{"compound": "Mg2SiTe4", "space_group": "I-42m, tetragonal", "method": "optPBE-vdW", "elastic modulus C33 [GPa]": 28.42, "elastic modulus C44 [GPa]": 16.57, "Poisson's ratio (Hill)": 0.315, "polycrystalline P-wave velocity [km/s]": 3.070, "isotropic aggregate V_S [km/s]": 1.597, "Debye temperature derived from elastic moduli [K]": 162.3}
{"compound": "thallium gallium chloride (TlGaCl6)", "space_group": "C2, monoclinic", "method": "rev-vdW-DF2", "min. optical phonon freq. at Γ (imag. as negative) [cm^-1]": 47.01, "E_onset (α = 10 μm⁻¹) [eV]": 2.606, "R at 589 nm [%]": 17.05, "index of refraction at 589 nm": 2.407, "589 nm extinction coefficient": 0.002, "index of refraction at 193 nm": 2.489}
{"compound": "vanadium tungsten nitride (VW3N5)", "space_group": "Cm, monoclinic", "system": "in the Nb3VN5 lattice", "method": "PBEsol", "electronic density of states near the Fermi level (within about 0.2 eV) [states/eV per atom]": 0.552, "DOS spin polarization near E_F [%]": 12.48, "highest spin moment of any atom [μB]": 0.746}
{"compound": "SeO2", "space_group": "Pmc21, orthorhombic", "system": "+1.5% equibiaxial strain in (100)", "method": "MACE-MPA-0+D3(BJ) (machine-learned potential)", "strain-induced change in total energy [meV atom⁻¹]": 0.926, "half-trace of the in-plane stress tensor (compression negative) [GPa]": 0.637}
{"compound": "Pb3Hg2ZnTe6", "space_group": "Cm", "method": "TM", "remark": "doubtful: it includes the strain energy of another functional's geometry", "formation enthalpy [eV atom⁻¹]": -0.16}
{"compound": "beryllium cadmium sulfide (BeCd6S7)", "space_group": "R3, rhombohedral", "method": "HSE06", "atomic volume [Å³ per atom]": 23.5}
{"compound": "KAuSe2", "space_group": "P4/mbm", "method": "SevenNet-0 (machine-learned potential)", "elastic modulus C44 [GPa]": 3.68, "Poisson's ratio (Hill)": 0.330, "polycrystalline P-wave velocity [km/s]": 1.903, "isotropic aggregate V_S [km/s]": 0.959, "Debye temperature derived from elastic moduli [K]": 104.2}
{"compound": "nickel gallium fluoride (NiGaF5)", "space_group": "Immm, orthorhombic", "method": "HSE06", "highest spin moment of any atom [μB]": 1.830}
{"compound": "Pb5Mg2Se2Te5", "space_group": "R3m", "method": "PBEsol", "hole effective mass (harmonic mean over directions) [m₀]": 0.158}
{"compound": "Kr", "space_group": "Fm-3m, cubic", "system": "pressure: 4.5 GPa", "method": "HSE06+D3", "calculated E_g^dir [eV]": 9.051, "measured": "Kr (solid, Fm-3m) at ambient pressure: band gap 11.61 eV"}
{"compound": "CoNiAl intermetallic", "space_group": "P3m1, trigonal", "method": "r2SCAN", "electronic density of states near the Fermi level (within about 0.2 eV) [states/eV per atom]": 0.805, "DOS spin polarization near E_F [%]": -55.30, "highest spin moment of any atom [μB]": 2.048}
{"compound": "B2 LaAg", "method": "PET-MAD-S 1.6 (machine-learned potential)", "bulk modulus B [GPa]": 51, "measured": "bulk modulus 48.9 GPa (270 K, from measured elastic constants)"}